Computed values

| crystal | space group | theory | remark | result | observed |
|---|---|---|---|---|---|
| Sc4InSnC2 | P-6m2 | r²SCAN+SOC | - | DOS within ~0.2 eV of EF 0.310 states/eV per atom | - |
| Y2FeCo3 | R-3m | DFT (LDA) | - | DOS within ~0.2 eV of EF 1.260 states/eV per atom; spin polarization around the Fermi energy -20.65 %; largest atomic spin magnetic moment 1.958 μB | - |
| BaSn2 | P6/mmm | r²SCAN+SOC | - | mean atomic volume 36.0 Å^3/atom | BaSn2 (P-3m1): volume = 34.65 Å³/atom (293 K, diffraction) |
| K2Li2HfS4 | C2/m | SCAN | doubtful | directionally averaged hole effective mass (harmonic mean) 0.768 m_e | - |